GGA-PBEsol run on Ba2ZrSnO6 in No. 123, biaxial ε_∥ = +3.6%, (110) plane finished: volume = 15.1 Å³ per atom
GGA-PBEsol run on TaMnPb2Si2 in No. 12 finished: density = 10.27 g/cm³, mean distance to the nearest neighbour = 2.697 Å, lattice constant a = 8.910 Å, lattice constant b = 3.555 Å, lattice constant c = 7.569 Å, β of the conventional cell = 107.6 °
PET-MAD-S 1.6 (machine-learned potential) run on YGe3 in No. 63, biaxial ε_∥ = -3%, (001) plane finished: energy relative to the unstrained cell = 19.12 meV/atom, mean in-plane stress, positive in tension = -5.183 GPa
LAK run on MoCr3O8 in No. 10, -1.6% strain applied along the [001] axis finished: density of states within about 0.4 eV of the Fermi level = 0.270 states/eV per atom, spin polarisation near the Fermi level = 79.09 %, largest spin moment on one atom = 2.560 μB
HSE run on CrPtS4 in No. 10 finished: largest spin moment on one atom = 2.781 μB
r2SCAN+D3(BJ) run on TaNbSeSTe2 in No. 156, at 4 GPa finished: volume = 22.2 Å³ per atom
GGA-PBEsol run on Al5GaN6 in No. 157, -3% strain applied along the [0001] axis finished: static permittivity = 8.8
GGA-PBEsol run on InSb-I, +1.6% strain applied along the [111] axis finished: volume = 35.0 Å³ per atom [expt.: unstrained InSb (F-43m): volume 34.12 Å³/atom (diffraction)]
r2SCAN+rVV10 run on PdSeTe in P3m1 finished: energy of formation = -0.34 eV per atom
GGA-PBE run on LiPtF6 in No. 148 finished: lattice constant c = 13.68 Å, density = 4.959 g/cm³, mean distance to the nearest neighbour = 1.938 Å [expt.: a = 5.027, c = 13.656 Å (299 K, synchrotron powder XRD)]
GGA-PBEsol run on Ga4NPSb2 in No. 160, at 1 GPa finished: lattice constant a = 3.906 Å, lattice constant c = 39.11 Å, density = 5.468 g/cm³, mean distance to the nearest neighbour = 2.298 Å, mean distance from the Ga site to its first shell of neighbours = 2.410 Å
GW (G0W0 from PBE) run on MgCdSTe in No. 156, biaxial ε_∥ = +3%, (0001) plane finished: computed band gap = 1.59 eV